SnF4 in I4/mmm / r2SCAN0 / lattice constant a 4.042 Å / length of lattice vector c 7.825 Å [observed: a = 4.048, c = 7.93 Å (SnF4 type)]
PrNi in Cmcm / PBE0 / volume 22.4 Å³/atom [observed: volume 22.06 Å³/atom (diffraction)]
K4Nb6O17 in Pna21 / revPBE / highest Γ phonon frequency (with NAC) 886 cm-1
CdO in Fm-3m / r2SCAN+rVV10 / volume 12.9 Å³/atom [observed: volume 12.94 Å³/atom (diffraction)]
covellite CuS / revTPSS / volume 16.7 Å³/atom [observed: volume 16.97 Å³/atom (diffraction)]
CdTe, lattice parameters and atomic positions from r2SCAN+rVV10 / r2SCAN with spin-orbit coupling (remark: by independent particles and with the shift to HSE06's gap, at long wavelengths) / optical index n 2.69 / birefringence magnitude 0.000 [observed: refractive index 2.67 (infrared)]
In₂Te₃ in Imm2, orthorhombic, lattice parameters and atomic positions from r2SCAN+rVV10 / HSE06 / computed smallest valence-to-conduction band separation at the same k-point 0.97 eV [observed: In2Te3 (F-43m): smallest direct gap 1.14 eV (298 K)]
Ba₂CuTeO₆ in C2/m, monoclinic / BLYP (remark: it relaxed far from the starting structure) / lattice constant a 11.195 Å / lattice parameter b 5.770 Å / length of lattice vector c 10.295 Å / angle between the a and c axes 104.48 degrees
1T-VSe₂ / revPBE / V spin magnetic moment m_s 0.91 μ_B
B2 ScAl in Pm-3m, cubic / HSE06 / volume 19.1 Å³/atom
weissbergite (TlSbS₂) in P-1, triclinic / LAK (remark: it relaxed far from the starting structure) / volume 30.8 Å³/atom [observed: volume 26.66 Å³/atom (diffraction)]
BaH₂ in Pnma, orthorhombic / B3LYP / enthalpy of formation -0.65 eV/atom [observed: formation enthalpy -171.2 kJ/mol (298 K)]